With r²SCAN, we obtain for triclinic CsSnTeS2 (P1) (remark: doubtful) a direction-averaged hole mass m_h (harmonic mean) of 2.424 m_0. Calculations on tetragonal ScGe2NbO8 (I-4) with HSE yield a calculated E_g (direct) of 4.673 eV. With LAK, we obtain for Ba3PbZr2O9 (P-3m1) (remark: doubtful: it includes the strain energy of another functional's geometry) a formation energy from the elements of -3.09 eV/atom. Calculations on tetragonal lithium thiogallate (I-42d) with LDA yield a formation energy from the elements of -1.11 eV/atom. With GGA-PBEsol, we obtain for Cs2KInBr4 (P2/m) (remark: without LO-TO splitting) a highest phonon wavenumber at q = 0 (without LO–TO splitting) of 111 1/cm. With r²SCAN, we obtain for trigonal lanthanum oxyselenide (P-3m1) (at 2 GPa) a calculated E_g (direct) of 2.969 eV. Calculations on Al2S3 (Imm2) with r²SCAN yield an average volume per atom of 21.8 Å3/atom. With GGA-PBEsol, we obtain for tetragonal Y2CoPtB (P4/mmm) (+3% biaxial strain in the (110) plane, other dimensions held) a density of states within about 0.2 eV of the Fermi energy of 0.684 states/eV per atom, a strain energy of 26.98 meV atom⁻¹ and an average of the two in-plane principal stresses (tension taken as positive) of 7.522 GPa. With GGA-PBEsol, we obtain for HfMoSi (Fmmm) a formation energy from the elements of -0.54 eV/atom. Calculations on orthorhombic Ag2CdSnS2Se2 (Fmm2) with r2SCANh yield a calculated band gap of 0.92 eV. With r²SCAN, we obtain for rhombohedral InVO2 (R-3m) (+4.5% shear strain between [0001] and [1-100]) a lowest zone-center optical phonon frequency (negative if imaginary) of 60.15 1/cm. Calculations on tetragonal InGa2P3 (I-4m2) (+1.2% biaxial strain in the (001) plane) with r²SCAN yield an a-axis lattice constant of 3.997 Å, a c-axis lattice parameter of 16.71 Å, a theoretical density of 4.319 g/cm^3, a mean NN distance of 2.412 Å, a minimum first-shell coordination distance d_min of In of 2.530 Å and a longest In–neighbour distance in the first coordination sphere of 2.530 Å. With AM05, we obtain for orthorhombic NbRhPtZn (F222) a density of states within about 0.4 eV of the Fermi energy of 0.498 states/eV per atom. Calculations on trigonal SnBi4S7 (P-3m1) (+2.4% uniaxial strain along [11-20]) with r2SCAN+SOC (remark: doubtful: the gap is so narrow that the bands may be crossed or inverted) yield a calculated band gap of 0.14 eV. With BLYP, we obtain for orthorhombic ordered Mg0.5Hg0.5Te (Pmn2_1) a bulk modulus of 28 GPa. With r²SCAN, we obtain for tetragonal PdNiCuGa (I-4m2) a phonon-limited basal-plane resistivity at 300 K of 5.622 μΩ cm, a ρ_c (phonon-limited, 300 K) of 2.914 μΩ cm, a λ of 0.159 and an average distance an electron travels between collisions at 300 K of 24.99 nm. With r2SCAN+D3(BJ)-ATM, we obtain for alpha-carbon monoxide (at 1.5 GPa) an average volume per atom of 16.9 Å3/atom. Calculations on orthorhombic strontium pyrotantalate (Cmcm) (+2.25% shear strain between [100] and [001]) with r²SCAN yield a strain energy of 2.352 meV atom⁻¹ and a τ_shear of 2.390 GPa. Calculations on cubic calcium scandate (Fd-3m) with rigid-ion Morse (force field) yield a G_H of 42.29 GPa, a VRH Young's modulus of 116.0 GPa, a second-order elastic constant C11 of 181.5 GPa, a second-order elastic constant C12 of 133.8 GPa, a second-order elastic constant C44 of 62.04 GPa and a ν_H of 0.371. Calculations on tetragonal CsO4Br (I4_1/amd) with r²SCAN yield an average volume per atom of 20.2 Å3/atom. Measurements on CsO4Br (I41/amd) find a volume of 20.42 Å³/atom (diffraction). Calculations on Ba4H4At3Cl (I4mm) with GGA-PBEsol yield a direction-averaged hole mass m_h (harmonic mean) of 0.678 m_0, a G_H of 13.52 GPa, a VRH Young's modulus of 34.20 GPa, a maximum phonon frequency at Γ (simulation cell) of 910.8 1/cm, an enthalpy of mixing ΔH_mix from the P4/nmm end members BaHAt and BaHCl of 25.14 meV atom⁻¹ and a ν_H of 0.265. Calculations on rock-salt InN (Fm-3m) with SOGGA (remark: without LO-TO splitting) yield a highest phonon wavenumber at q = 0 (without LO–TO splitting) of 287 1/cm. Experimentally, InN (F-43m) has a highest zone-centre phonon of 457 cm⁻¹ (film, Raman scattering). With PET-OMAD-S (machine-learned potential), we obtain for orthorhombic W2TaSi6 (Fmmm) a bulk modulus of 201 GPa. Calculations on trigonal BaMgAg2V2O8 (P-3) (+0.75% uniaxial strain along [1-100]) with GGA-PBEsol yield a strain energy of 0.222 meV atom⁻¹ and a stress along the uniaxial loading direction (positive for tension) of 0.714 GPa. With HSE, we obtain for trigonal TiReSeTe3 (P3m1) (on the lattice of TiZrSeTe3) a density of states within about 0.2 eV of the Fermi energy of 0.288 states/eV per atom. With r2SCAN+D3(BJ), we obtain for Mg2H2O3 (P-3m1) (remark: without LO-TO splitting) a highest phonon wavenumber at q = 0 (without LO–TO splitting) of 3888 1/cm. Calculations on InAlPBi (P-4m2) with GGA-PBEsol yield a calculated band gap of 0.00 eV. With rMS-RPBEl, we obtain for orthorhombic In3Al2NAs4 (Imm2) (remark: doubtful: it includes the strain energy of another functional's geometry) a formation energy from the elements of -0.28 eV/atom. With GGA-PBEsol, we obtain for tetragonal LiSrP (P4/nmm) a second-order elastic constant C13 of 31.90 GPa, a second-order elastic constant C33 of 63.10 GPa, a second-order elastic constant C44 of 34.91 GPa, a ν_H of 0.214, a longitudinal sound velocity v_l (polycrystalline) of 5.293 km/s and a v_t (polycrystal) of 3.194 km/s. Calculations on rhombohedral yttrium oxide (R-3c) with GGA-PBEsol yield an average volume per atom of 14.3 Å3/atom. In experiments on Y2O3 (Ia-3), the volume is 15.07 Å³/atom (298 K, diffraction). Calculations on trigonal Mg2Sc2S2Se3 (P-3m1) (on the lattice of Mg2Ga2S2Se3) with r2SCAN+D3(BJ) (remark: without LO-TO splitting) yield a highest phonon wavenumber at q = 0 (without LO–TO splitting) of 503 1/cm. Calculations on cubic Nb6ReAl (Pm-3) with GGA-PBEsol (remark: without LO-TO splitting) yield a highest phonon wavenumber at q = 0 (without LO–TO splitting) of 307 1/cm.